Computed values

the study of a defect in HSE06 (with r²SCAN's lattice and size correction) predicts that a Ge-on-As substitution in anti-Ruddlesden–Popper Ca4As2O (space group I4/mmm) has an EC − ED (HSE06) of 1.64 eV, an acceptor transition level of the defect above the valence band maximum (HSE06) of 0.63 eV and a HSE06-calculated depth ΔE of the deepest defect level from the closer of Ec and Ev of 0.63 eV.
r²SCAN+rVV10 predicts that Rb2AgVSe4 (space group Fddd) has a mass per unit volume of 4.45 g/cm³, a decomposition energy (negative if stable) of -27 meV atom⁻¹ and a cohesive energy of 3.58 eV/atom.
DFT (r2SCAN) gives BaSr2Al5 (space group P63/mmc) a mean formation energy of a set of vacancies of 1.14 eV.
DFT (r2SCAN) gives Ta3SnC (space group Cmcm) a mass per unit volume of 13.93 g/cm³, a decomposition energy (negative if stable) of 128 meV atom⁻¹, a cohesive energy of 7.26 eV/atom and a density of states at the Fermi level of 0.51 per eV per atom.
r²SCAN+rVV10, against HSE06's band edges gives a K-on-Ba substitution in Ba3Ge2S7 (space group P21/c) a distance of the deepest charge transition level from the closer band edge of 0.75 eV, a donor ionization energy ΔED from the conduction band edge of 2.77 eV and an acceptor ionisation energy (EA − EV) of 0.75 eV.
r²SCAN+D4 gives the ZrP2O6F2(0001) surface (space group P-3m1) a surface energy γ of 0.12 J/m2.
DFT (r2SCAN) gives the Zr3Co2Ge3(010) surface (space group Cmcm) a work function φ of 3.55 eV.
r²SCAN+rVV10 gives CaIn3 (space group P63/mmc) a B0 of 45 GPa.
DFT (r2SCAN) gives the CsBeAsO4(010) surface (space group Pna21) a surface energy γ of 0.44 J/m2.
DFT (r2SCAN) gives Ti2Nb2C3N (space group R-3m) a B0 of 293 GPa.
DFT (r2SCAN) gives S at an interstitial site in Nb4O5 (space group P42/nmc) (remark: may include the filling of a band, with the framework broken) a binding energy Eb of one inserted S atom of -1.23 eV.
DFT (r2SCAN) predicts that NdRhGe (space group Pnma) has a mass per unit volume of 8.89 g/cm³, a decomposition energy (negative if stable) of 7 meV atom⁻¹ and a density of states at the Fermi level of 0.60 per eV per atom.
r²SCAN+rVV10 gives the (112) surface of HgBeSe2 (space group P-4m2) an IP of 5.65 eV.
DFT (r2SCAN) predicts that wurtzite CdS (space group P63mc) has an average volume per atom of 25.4 Å3/atom. Experiment gives CdS (P63mc) a volume of 25.12 Å³/atom (diffraction).
DFT (r2SCAN) predicts that the Sr2InRuO6(101) surface (space group P21/c) has a surface energy γ of 1.55 J/m2.
DD-r²SCANH with spin-orbit coupling predicts that Bi7Ta3O18 (space group P1) has an energy by which the lowest direct gap exceeds the band gap with the DD-r2SCANH functional of 0.16 eV.
DFT (r2SCAN) predicts that Ca3RhGa3 (space group C2/m) has a B0 of 51 GPa.
DFT (r2SCAN) predicts that La4Ti5Si4O22 (space group C2/m) (remark: the magnetic order is undecided) has a largest local moment of 0.68 Bohr magnetons, a μ_0M_s of 0.00 T and an energetic preference for ferromagnetism over the lowest-lying alternative ordering of -13 meV per magnetic atom.
r²SCAN+rVV10 predicts that the SiAs2Se4(20-3) surface (space group Cm) (remark: may be polar) has a surface energy γ of 0.31 J/m2.
DFT (r2SCAN) gives VFe3Si2 (space group C2/m) a net spin moment of 0.00 μ_B/atom.
DFT (r2SCAN) gives Er2Cu3In5 (space group Cmc21) an average volume per atom of 20.3 Å3/atom.
DFT (r2SCAN) predicts that the (100) surface of Ba3Bi2(PO4)4 (space group C2/c) has a surface energy γ of 0.51 J/m2.
r²SCAN+U predicts that inverse trirutile Cr2WO6 (space group P42/mnm) has a shear modulus μ of 115 GPa and a Young's modulus E of 296 GPa.
DFT (r2SCAN) predicts that the NbNi15Si24(01-11) surface (space group P3m1) (spin polarisation off) has a surface energy γ of 1.57 J/m2.